Q: What does rSCAN give for tetragonal LaRhSi$_{3}$ in I4mm (remark: doubtful: it includes the strain energy of another functional's geometry)?
A: The ΔE$_{f}$ is -0.84 eV per atom.

Q: What does PET-OMat-S (machine-learned potential) give for tetragonal OsPt$_{2}$Ni in P4/mmm?
A: The atomic volume is 14.2 Å³ per atom.

Q: What does GLLB-SC give for Hf3ZrO8 in P-4m2 (+3% biaxial strain in the (110) plane) (remark: doubtful)?
A: The reciprocal of the direction-averaged inverse hole effective mass is 1.623 m₀.

Q: What does PBE give for orthorhombic Hf$_{2}$ZrTiN$_{4}$ in Cmmm (pressure: 2 GPa)?
A: The calculated band-gap energy is 0.00 eV.

Q: What does PBEsol give for monoclinic Co$_{4}$Cu in Cm?
A: The ΔE$_{f}$ is 0.09 eV per atom.

Task: estimate the PBE result for orthorhombic InB$_{2}$AlP$_{4}$ in Amm2.
Answer: reciprocal of the direction-averaged inverse hole effective mass 0.279 m₀

Task: estimate the TPSS result for orthorhombic Ag$_{2}$PbGeTe$_{4}$ in Ama2 (-2.4% biaxial strain in (001), no Poisson relaxation).
Answer: average electron effective mass 0.35 m₀

Q: What does PET-OMat-S (machine-learned potential) give for monoclinic PtFe in C2/m?
A: The atomic volume is 13.0 Å³ per atom.
Experiment gives PtFe (P4/mmm) a volume of 13.80 Å³/atom (diffraction).

Task: estimate the PBE result for hexagonal Fe$_{2}$Rh$_{3}$B$_{2}$C$_{2}$ in P6$_{3}$/mmc.
Answer: ΔE$_{f}$ 0.01 eV per atom

Task: estimate the PBEsol result for hexagonal CeNi$_{5}$ in P6/mmm (under 12 GPa, Cccm symmetry before optimization).
Answer: atomic volume 12.4 Å³ per atom
Measurements on CeNi5 (P6/mmm) at ambient pressure find a volume of 13.72 Å³/atom (diffraction).

Q: What does PBEsol give for rhombohedral CuNiSeTe in R3m (pressure: 4 GPa)?
A: The a-axis length is 3.614 Å, the cell length c is 17.49 Å, the ρ is 8.279 g/cm3, the average nearest-neighbor distance ⟨d$_{NN}$⟩ is 2.484 Å, the minimum first-shell coordination distance d$_{min}$ of Se is 2.436 Å and the longest Se–neighbour distance in the first coordination sphere is 2.507 Å.

Task: estimate the PET-OMAD-S (machine-learned potential) result for PtInTl in F-43m (remark: without LO-TO splitting).
Answer: maximum zone-center phonon frequency (no LO-TO splitting) 126 cm-1

Q: What does PET-MAD-S 1.6 (machine-learned potential) give for Cu4ClI3 in Cm?
A: The ΔE$_{f}$ is -0.35 eV per atom.

Task: estimate the PBEsol result for NbMoCN in P3m1.
Answer: ΔE$_{f}$ -0.56 eV per atom

Q: What does PBE give for a 2D slab of TiVP$_{2}$S$_{6}$ (biaxial in-plane strain ε = +0.8%) (remark: doubtful)?
A: The net spin moment is 0.10 μB per atom.

Task: estimate the PBEsol result for orthorhombic Sn$_{2}$SiGeO$_{8}$ in Imm2.
Answer: calculated E$_{g}$ (direct) 1.685 eV

Q: What does GLLB-SC give for monoclinic Ge$_{5}$STe$_{4}$ in Cm ((001) plane strained biaxially by +1.2%)?
A: The reciprocal of the direction-averaged inverse hole effective mass is 0.292 m₀.

Task: estimate the RPBE result for vacancy-ordered double perovskite Cs2PbCl6 in Fm-3m (+0.75% uniaxial strain along [111]).
Answer: calculated E$_{g}$ (direct) 1.084 eV

Q: What does PET-OMat-S (machine-learned potential) give for trigonal Ta$_{5}$MoC$_{3}$N$_{3}$ in P3m1 (ε_[11-20] = -1%, uniaxial)?
A: The atomic volume is 10.8 Å³ per atom.

Task: estimate the r2SCAN+D3(BJ) result for hexagonal SnReS$_{4}$ in P-6m2.
Answer: ΔE$_{f}$ -0.30 eV per atom

Q: What does HSE06 give for a sheet of ZrS2?
A: The calculated E$_{g}$ (direct) is 2.630 eV.

Q: What does PBE give for orthorhombic WTi$_{3}$Si$_{4}$ in Pmm2?
A: The ΔE$_{f}$ is -0.39 eV per atom.

Task: estimate the r2SCAN+D3(BJ) result for BiSbSeTe2 in C2/m.
Answer: average electron effective mass 0.10 m₀

Task: estimate the PBEsol result for monoclinic WPt$_{6}$Al$_{6}$ in Cm ((001) plane strained biaxially by -1%).
Answer: atomic volume 15.7 Å³ per atom

Q: What does LDA give for rhombohedral ReCl$_{6}$ in R-3 (pressure: 4 GPa)?
A: The net spin moment is 0.00 μB per atom.

Q: What does r²SCAN give for hexagonal Mg$_{2}$Ni in P6$_{2}$22 ((10-10) plane strained biaxially by +2.4%)?
A: The density of electronic states g(E) within roughly 0.4 eV on either side of the Fermi level is 0.511 states/eV per atom.

Task: estimate the MACE-MPA-0+D3(BJ) (machine-learned potential) result for rhombohedral ScGa$_{3}$O$_{6}$ in R3.
Answer: Hill shear modulus 77.95 GPa, polycrystalline Young's modulus (Hill) 205.7 GPa, elastic stiffness coefficient c$_{11}$ 330.1 GPa, elastic stiffness coefficient c$_{12}$ 163.5 GPa, elastic stiffness coefficient c$_{13}$ 117.3 GPa and elastic stiffness coefficient c$_{33}$ 270.8 GPa

Q: What does HSE03 give for tetragonal Ba$_{2}$ZrTiO$_{6}$ in P4/mmm?
A: The calculated E$_{g}$ (direct) is 3.217 eV.

Q: What does r²SCAN give for monoclinic CaFeSi$_{2}$O$_{6}$ in C2/c (ε_[001] = -1.5%, uniaxial)?
A: The atomic volume is 11.1 Å³ per atom.
As measured, unstrained CaFeSi2O6 (C2/c) has a volume of 11.25 Å³/atom (diffraction).

Q: What does PBEsol give for orthorhombic RuCo$_{3}$Si$_{8}$ in Cmmm (-2.25% biaxial strain in (001), no Poisson relaxation)?
A: The density of electronic states g(E) within roughly 0.4 eV on either side of the Fermi level is 0.368 states/eV per atom and the ⟨σ$_{∥}$⟩ (tension positive) is -10.79 GPa.

Q: What does PBEsol give for Al2AsSb in R3m (-1.5% uniaxial strain along [0001])?
A: The a-axis length is 4.203 Å, the cell length c is 20.26 Å, the ρ is 4.028 g/cm3, the average nearest-neighbor distance ⟨d$_{NN}$⟩ is 2.509 Å, the minimum first-shell coordination distance d$_{min}$ of As is 2.449 Å and the longest As–neighbour distance in the first coordination sphere is 2.526 Å.

Q: What does AM05 give for ReO3-type WO$_{3}$ ((001) plane strained biaxially by +2%)?
A: The atomic volume is 14.3 Å³ per atom.
In experiments on unstrained WO3 (P21/c), the volume is 13.24 Å³/atom (diffraction).